Calculated properties

[r2SCAN] GdMgAsO in P4/nmm: total magnetic moment per atom = 1.75 μB/atom
[r2SCAN] Sc4H11F in Cm: DOS within ~0.4 eV of EF = 0.039 states/eV per atom
[r2SCAN] FeRhPd2 in P4/mmm, on the lattice of FeRhNi2: polycrystalline longitudinal sound velocity = 7.189 km s⁻¹, aggregate shear-wave velocity VS = 3.530 km s⁻¹, ΘD (elastic) = 517.1 K
[PBEsol] ordered Cd0.5Zn0.5Te in R3m, -1% biaxial strain in the (0001) plane: lowest zone-centre optic mode frequency (negative when imaginary) = 33.26 cm-1
[HSE06] Ti2Pt2SiGe in P21/m, at 8 GPa: V/N = 14.5 Å3/atom
[HSE06] vanadium dioxide(R), -1.5% uniaxial strain along [110]: largest local magnetic moment (spin contribution) = 1.025 Bohr magnetons
[PBEsol] Cs2MnCl4 in I4/mmm (remark: not the ground state): orientationally averaged effective hole mass (harmonic average) = 0.601 m_0, GH = 8.88 GPa, VRH Young's modulus = 23.34 GPa, elastic constant C11 = 39.02 GPa, elastic constant C12 = 11.73 GPa, elastic constant C13 = 12.32 GPa
[rev-vdW-DF2] CTe2 (carbon ditelluride) in P4_2/mnm: V/N = 36.2 Å3/atom
[r2SCAN] La5BiSe4 in I4/m: density = 6.723 g/cm³, nearest-neighbor distance averaged over all atoms = 3.059 Å, cell length a = 9.823 Å, cell length c = 6.242 Å, Bi-site bond length averaged over the 6 nearest neighbours = 3.189 Å
[AM05] Sb2S2Te in I4/mmm: DOS within ~0.2 eV of EF = 0.332 states/eV per atom
[r2SCAN] HfTa2Mn3 in I4/mmm, I4/mmm order with 67% unlike pairs (remark: doubtful: it includes the strain energy of another functional's geometry): formation energy per atom = -0.08 eV per atom
[PBEsol] YPd in Pnma (remark: doubtful): V/N = 21.5 Å3/atom
[PBEsol] IrCoSi4 in R-3m: V/N = 13.9 Å3/atom
[SevenNet-0+D3(BJ) (machine-learned potential)] CdSnO3 (cadmium metastannate) in R-3c, -2% biaxial strain in the (0001) plane: V/N = 12.4 Å3/atom
[r2SCAN+D3(BJ)] ordered HfS0.2Se1.8 in P3m1: effective mass of electrons = 0.50 m_0
[vdW-DF3-opt1] YRu in P6_3/mmc: DOS within ~0.2 eV of EF = 0.430 states/eV per atom, average Fermi velocity = 6.446 10⁵ m/s
[r2SCAN] Mg3Y4Sn in R-3m, -1.6% uniaxial strain along [11-20]: cell length c = 26.20 Å, density = 4.256 g/cm³, nearest-neighbor distance averaged over all atoms = 3.213 Å, smallest first-neighbour distance of tin = 3.244 Å, largest Sn–ligand distance in the first coordination shell = 3.266 Å, mean transverse strain ε_trans = 0.465 %
[r2SCAN] Au2CuSn in Fm-3m, at 6 GPa: V/N = 16.9 Å3/atom
[MACE-MPA-0 (machine-learned potential)] AgIn3N2Se2 in P-4m2: elastic constant C44 = 21.16 GPa, νH = 0.361, polycrystalline longitudinal sound velocity = 4.076 km s⁻¹, aggregate shear-wave velocity VS = 1.901 km s⁻¹, ΘD (elastic) = 228.8 K
[PBEsol+DMFT] Ba3NbFe2S9 in P-3m1, at 0.5 GPa: calculated band gap Eg = 0.00 eV
[r2SCAN] BaZnIn in C2/m: shortest interatomic distance involving In = 2.923 Å
[r2SCAN] Mg2GdLi in I4/mmm: V/N = 24.8 Å3/atom
[r2SCAN+D3(BJ)] wurtzite mercury sulfide: bulk modulus K = 61 GPa [experiment: HgS (cinnabar, P3121): bulk modulus = 19.4 GPa (diamond-anvil powder XRD)]
[r2SCAN] LaPd4Al3 in C2/m, +2% biaxial strain in the (0001) plane, other dimensions held: nearest-neighbor distance averaged over all atoms = 2.641 Å, smallest first-neighbour distance of lanthanum = 3.204 Å, largest La–ligand distance in the first coordination shell = 3.206 Å
[PET-OMat-S (machine-learned potential)] KTlIn2Cl4 in P2/m: V/N = 33.8 Å3/atom
[vdW-DF-cx] Au6Pd2Sn3Sb in Pmm2: DOS within ~0.4 eV of EF = 0.437 states/eV per atom
[HSE06] Sn3O4 (tritin tetroxide) in P2_1/c: calculated band gap Eg = 2.49 eV [experiment: Sn3O4 (P21/c): band gap = 2.61 eV (nanostructure, diffuse reflectance)]
[LDA] CoO in F-43m, spins parallel: total magnetic moment per atom = 0.73 μB/atom
[r2SCAN] Ni4Cu5Sn3 in P3m1: V/N = 13.3 Å3/atom
[MACE-MPA-0 (machine-learned potential)] CrPd2Cu6 in C2/m (remark: without LO-TO splitting): maximum zone-center phonon frequency (no LO-TO splitting) = 215 cm-1
[r2SCAN] ZrGeO4 in I41/a, +4.5% shear strain between [100] and [001] (remark: doubtful): orientationally averaged effective hole mass (harmonic average) = 1.372 m_0
[PBEsol] AlScGe2O7 in C2: orientationally averaged effective hole mass (harmonic average) = 3.538 m_0, GH = 47.35 GPa, VRH Young's modulus = 128.8 GPa, νH = 0.360, polycrystalline longitudinal sound velocity = 7.030 km s⁻¹